First-principles data

Within DFT-r2SCAN, Ga incorporated on the Au sublattice (Ga(Au)) in L12 AuAg3 (1 of 8 replaced) is found to have a lattice constant a of 4.108 Å, a mean distance from the doped site to its 12 nearest neighbours of 2.889 Å and a change in volume per atom of -0.104 %.

P incorporated on the Se sublattice (P(Se)) in monoclinic Li3LaCSe (Cm) (1 of 4 replaced) was studied in DFT-PBE, where its lattice constant a equals 6.992 Å, its lattice constant b equals 4.035 Å, its lattice constant c equals 6.736 Å, its mean distance from the doped site to its 7 nearest neighbours equals 2.555 Å and its change in volume per atom equals -1.059 %.

Y substituting for Ba in BaSrZn2Ge2 (P-6m2) (1 in 4) was studied in DFT-PBE, where its lattice constant a equals 4.366 Å, its lattice constant c equals 9.362 Å, its mean distance from the doped site to its 12 nearest neighbours equals 3.420 Å and its change in volume per atom equals -3.677 %.

Within PBE+D3(BJ), rhombohedral BiSbSeTe2 (R3m) is found to have a lattice constant a of 4.244 Å and a lattice constant c of 29.53 Å.

Within DFT-PBEsol, rhombohedral ZrTaC2 (R-3m) is found to have a lattice constant a of 3.208 Å, a lattice constant c of 15.80 Å, a density of 10.47 g/cm³, a mean distance to the nearest neighbour of 2.254 Å and a shortest distance between two atoms of 2.234 Å.

rhombohedral CdHgS2 (R3m) was studied in DFT-PBEsol, where its lattice constant a equals 4.142 Å and its lattice constant c equals 20.23 Å.

orthorhombic SnSiO4 (Cmmm) was studied in DFT (LDA), where its lattice constant a equals 6.218 Å, its lattice constant b equals 6.372 Å, its lattice constant c equals 2.931 Å, its density equals 6.027 g/cm³, its mean distance to the nearest neighbour equals 1.822 Å and its shortest distance between two atoms equals 1.743 Å.

Within PBE+D3(BJ), trigonal ZrSeTe (P3m1) is found to have a lattice constant a of 3.791 Å and a lattice constant c of 6.326 Å.

Measurements on NiTe2 (P-3m1) find a = 3.86, c = 5.29 Å (CdI2 type (C6)). Within DFT-PBEsol, 1T-NiTe2 (P-3m1) is found to have a lattice constant a of 3.828 Å and a lattice constant c of 5.151 Å.

Within DFT-PBEsol, S incorporated on the O sublattice (S(O)) (next to 1 Cd and 3 Zn) in trigonal CdZnO2 (P3m1) (1 of 18 replaced) is found to have a lattice constant a of 3.418 Å, a lattice constant c of 5.652 Å, a mean distance from the doped site to its 4 nearest neighbours of 2.355 Å and a change in volume per atom of 2.589 %.

In substituting for Cd (site 3 of 6) in Cd6S5Se (P3m1) (1 in 18) was studied in DFT-PBE, where its lattice constant a equals 4.241 Å, its lattice constant c equals 20.80 Å, its mean distance from the doped site to its 4 nearest neighbours equals 2.623 Å and its change in volume per atom equals 1.083 %.

Experiment gives unstrained SrCu5 (P6/mmm) a = 5.261, c = 4.058 Å (diffraction). hexagonal SrCu5 (P6/mmm) (with +3% equibiaxial strain applied parallel to (0001)) was studied in DFT-PBE, where its lattice constant a equals 5.464 Å and its lattice constant c equals 3.924 Å.

Within DFT-r2SCAN, orthorhombic Ru2CoNiAl4 (Cmmm) is found to have a lattice constant a of 5.896 Å, a lattice constant b of 11.48 Å and a lattice constant c of 2.945 Å.

Within PBE+D3(BJ), S incorporated on the I sublattice (S(I)) (site 1 of 2) in 4H-CdI2 (P6_3mc) (1 of 16 replaced) is found to have a lattice constant a of 4.218 Å, a lattice constant c of 13.47 Å, a mean distance from the doped site to its 3 nearest neighbours of 2.590 Å and a change in volume per atom of -2.318 %.

S incorporated on the N sublattice (S(N)) in tetragonal TaNbN (P4/nmm) (1 of 8 replaced) was studied in DFT-PBEsol, where its lattice constant a equals 3.171 Å, its lattice constant c equals 7.958 Å, its mean distance from the doped site to its 6 nearest neighbours equals 2.413 Å and its change in volume per atom equals 3.701 %.

Within DFT-PBEsol, trigonal Pb3S2Se (P-3m1) is found to have a lattice constant a of 4.217 Å and a lattice constant c of 10.33 Å.

Bi substituting for Ta in TaMoS3Se (P3m1) (1 in 4) was studied in r²SCAN+D3(BJ), where its lattice constant a equals 3.352 Å, its lattice constant c equals 12.41 Å, its mean distance from the doped site to its 6 nearest neighbours equals 2.674 Å and its change in volume per atom equals 4.504 %.

Within DFT-r2SCAN, B incorporated on the C sublattice (B(C)) (site 2 of 3) in rhombohedral Ta4NbC5 (R-3m) (B doping level: 6.67%) is found to have a lattice constant a of 3.167 Å, a lattice constant c of 38.80 Å and a change in volume per atom of 0.540 %.

Within rVV10, I incorporated on the Te sublattice (I(Te)) in trigonal Mo2S2SeTe (P3m1) (I doping level: 25%) is found to have a lattice constant a of 3.341 Å, a lattice constant c of 13.09 Å, a mean distance from the doped site to its 3 nearest neighbours of 2.832 Å and a change in volume per atom of -0.057 %.

ZnAl (R-3m) was studied in DFT-PBE, where its lattice constant a equals 2.871 Å and its lattice constant c equals 13.36 Å.

A (100) surface slab of Y2Sc3N5 (≈10-Å-thick layer, film plane {211} in the underlying cubic frame) was studied in DFT-PBEsol, where its lattice constant a equals 3.268 Å, its lattice constant b equals 8.022 Å, its mean distance to the nearest neighbour equals 2.137 Å and its height between the outermost atoms equals 8.214 Å.

orthorhombic Nb3SnS8 (Imm2) was studied in PBE+D3(BJ), where its lattice constant a equals 3.389 Å, its lattice constant b equals 23.77 Å and its lattice constant c equals 5.876 Å.

Within DFT-PBEsol, monoclinic IrPtSi2 (P2_1/m) is found to have a lattice constant a of 5.420 Å, a lattice constant b of 3.550 Å and a lattice constant c of 6.035 Å.

As measured, Sn (Fd-3m) has a = 6.491 Å (α, diamond, 298 K) and a density of 5.75 g/cm³ (gray tin). α-Sn (Fd-3m) was studied in DFT-PBEsol, where its lattice constant a equals 6.540 Å, its density equals 5.638 g/cm³, its mean distance to the nearest neighbour equals 2.832 Å and its mean distance from Sn to its 4 nearest neighbours equals 2.832 Å.

Te incorporated on the As sublattice (Te(As)) (site 1 of 3) in rhombohedral Ga4PAs3 (R3m) (Te doping level: 8.33%) was studied in DFT-PBEsol, where its lattice constant a equals 4.000 Å, its lattice constant c equals 39.17 Å, its mean distance from the doped site to its 4 nearest neighbours equals 2.670 Å and its change in volume per atom equals 2.781 %.

Ge substituting for As in Mg6As2BiSb (Fmm2) (1 in 10) was studied in DFT-PBE, where its lattice constant a equals 8.738 Å, its lattice constant b equals 9.402 Å, its lattice constant c equals 13.33 Å, its mean distance from the doped site to its 6 nearest neighbours equals 2.672 Å and its change in volume per atom equals -0.081 %.

Ge incorporated on the N sublattice (Ge(N)) (next to 3 Ga and 3 Sc) in trigonal YScGaN3 (P3m1) (1 of 12 replaced) was studied in DFT-PBE, where its lattice constant a equals 3.389 Å, its lattice constant c equals 7.925 Å, its mean distance from the doped site to its 6 nearest neighbours equals 2.564 Å and its change in volume per atom equals 9.616 %.

Within DFT-PBE, Ga incorporated on the Bi sublattice (Ga(Bi)) in cubic Au2Bi (Fd-3m) (1 of 8 replaced) is found to have a lattice constant a of 8.056 Å, a mean distance from the doped site to its 16 nearest neighbours of 3.355 Å and a change in volume per atom of -0.943 %.

Within DFT (LDA), tetragonal NbRu2Al (P4/mmm) is found to have a lattice constant a of 3.059 Å and a lattice constant c of 6.016 Å.

Within DFT-PBE, In substituting for Cd (site 2 of 3) in Mg3Cd3SeTe5 (P3m1) (16.7% In) is found to have a lattice constant a of 4.603 Å, a lattice constant c of 22.65 Å, a mean distance from the doped site to its 4 nearest neighbours of 2.979 Å and a change in volume per atom of 1.562 %.

W incorporated on the Hf sublattice (W(Hf)) (next to 6 Hf, 2 Y and 4 Zr) in orthorhombic YHf2Zr (Pmm2) (W doping level: 6.25%) was studied in DFT-r2SCAN, where its lattice constant a equals 3.278 Å, its lattice constant b equals 5.165 Å, its lattice constant c equals 5.749 Å, its mean distance from the doped site to its 12 nearest neighbours equals 3.211 Å and its change in volume per atom equals -1.274 %.

B incorporated on the Si sublattice (B(Si)) (site 3 of 6) in trigonal Si6Ge5Sn (P3m1) (1 of 18 replaced) was studied in DFT-PBEsol, where its lattice constant a equals 3.923 Å, its lattice constant c equals 19.47 Å, its mean distance from the doped site to its 4 nearest neighbours equals 2.120 Å and its change in volume per atom equals -2.353 %.